Al5P4Sb [R3m] | GFN1-xTB (tight binding) | V/N: 22.0 Å3/atom
Al4TaTi3 [C2] | MACE-MPA-0 (machine-learned potential) | V/N: 16.3 Å3/atom
ZnMg3O4 [Pm-3m], at 15 GPa | SCAN+rVV10 | V/N: 8.7 Å3/atom
BiCa2Ba2Te2Br [I4/mmm] | DFT-PBEsol | V/N: 37.1 Å3/atom
Rb2SrMgSb2 [P-4m2] | revTPSS | V/N: 39.9 Å3/atom
NiCaSiGe2 [I4mm] | DFT (r2SCAN) | V/N: 17.4 Å3/atom
TiPtS2Se2 [C2/m] | DFT (LDA) | V/N: 19.2 Å3/atom
Si4Ge3Sn [Cm] | hybrid DFT (HSE06) | V/N: 23.5 Å3/atom
Al3Ga2PtSc3 [P-62m] | N12 | V/N: 17.2 Å3/atom
NiRuMo2 [Cmmm] | DFT (LDA) | V/N: 13.4 Å3/atom
chalcopyrite MgGeP2, at 1.5 GPa | hybrid DFT (HSE06) | V/N: 21.6 Å3/atom
Zn2PS4 [I-42m] | PET-OMat-S (machine-learned potential) | V/N: 21.2 Å3/atom
Cr3N2 [R-3m] | hybrid DFT (HSE06) | V/N: 8.5 Å3/atom
AgBrCl [P21/m] | rVV10 | V/N: 26.3 Å3/atom
GaBAsSb [Pmm2] | SCAN | V/N: 20.3 Å3/atom
chalcopyrite AgAlSe2 [I-42d] | DFT-PBEsol | V/N: 24.0 Å3/atom; vs experiment: volume 23.83 Å³/atom (diffraction)
Sn2AgYS4 [P2/m], -1% uniaxial strain parallel to [001] | DFT-PBEsol | V/N: 22.2 Å3/atom
ZrSHCl [R3m] | DFT (LDA) | V/N: 16.0 Å3/atom
CuCdAu2Sc2 [I4/mmm] | hybrid DFT (HSE06) | V/N: 18.2 Å3/atom
CdNa2Cl2Br2 [I4/mmm] | DFT (r2SCAN) | V/N: 28.9 Å3/atom
Sc3Mg5 [I4/mmm] | DFT (r2SCAN) | V/N: 22.9 Å3/atom
β1-Cu3Al [Fm-3m] | MACE-MPA-0 (machine-learned potential) | V/N: 12.5 Å3/atom
AlHf4B2Te [P-6m2] | LAK | V/N: 18.7 Å3/atom
CsClF6 [R-3] | DFT-PBEsol (remark: doubtful) | V/N: 17.7 Å3/atom
TiGe2 [P6222] | DFT (LDA) | V/N: 15.1 Å3/atom; vs experiment: TiGe2 (Fddd): volume 15.97 Å³/atom (diffraction)
AgRbSe [P4/nmm] | AM05 | V/N: 28.0 Å3/atom
Al2Zr [P6/mmm] | hybrid DFT (HSE06) | V/N: 17.9 Å3/atom
Sc2PN [P4/mmm], at 4.5 GPa | HSE12 | V/N: 14.7 Å3/atom
GeSi2 [P-3m1], at 1.5 GPa | MS1 | V/N: 20.5 Å3/atom
NaYSeTe [R3m] | mBEEF | V/N: 28.6 Å3/atom
CdPtW [P4/nmm] | SG4 | V/N: 16.6 Å3/atom
La2Rh4NiPdB2 [I4/mmm], +3% uniaxial strain along [001] | DFT-PBEsol | V/N: 15.1 Å3/atom